Computed values

According to PET-OMat-S (machine-learned potential), zeta′-GaAg2 has a mean atomic volume of 17.3 Å^3/atom.
Experiment gives ZnS (R3m) a volume of 19.85 Å³/atom (15-layer polytype, diffraction). According to DFT (PBE), 15R-zinc sulphide (R3m) has a mean atomic volume of 20.0 Å^3/atom.
At the DFT (r2SCAN) level, GeSi2N4 (R3m) (under 16 GPa pressure) shows a mean atomic volume of 8.4 Å^3/atom.
At the PET-OMat-S (machine-learned potential) level, cubic perovskite calcium ferrate(IV) shows a mean atomic volume of 11.2 Å^3/atom.
At the SevenNet-0 (machine-learned potential) level, SnTi2SiO8 (Pmmm) (under 8 GPa pressure) shows a mean atomic volume of 10.3 Å^3/atom.
According to DFT (PBE), PbCaHf2O6 (P4/mmm) (at 3 GPa) has a mean atomic volume of 14.0 Å^3/atom.
According to MACE-MPA-0 (machine-learned potential), Cr7MoN8 (Cm) (+0.75% biaxial strain in the (001) plane) has a mean atomic volume of 8.6 Å^3/atom.
In experiments on ZnSe (P63mc), the volume is 22.39 Å³/atom (diffraction). According to PET-OMAD-S+D3(BJ) (machine-learned potential), wurtzite zinc(II) selenide has a mean atomic volume of 21.7 Å^3/atom.
At the PBE+D3(BJ) level, MoSeTe (P63mc) shows a mean atomic volume of 21.7 Å^3/atom.
Experimentally, WN (P-6m2) has a volume of 10.23 Å³/atom (diffraction). According to DFT (PBEsol), tungsten mononitride (WN) (P63mc) has a mean atomic volume of 10.0 Å^3/atom.
At the DFT (LDA) level, CaPb2I6 (P3m1) (biaxial ε_∥ = -0.75%, (0001) plane) shows a mean atomic volume of 38.4 Å^3/atom.
According to DFT (PBEsol), ordered Ba0.5Sr0.5O (Imma) (P-1 ordered phase) has a mean atomic volume of 19.5 Å^3/atom.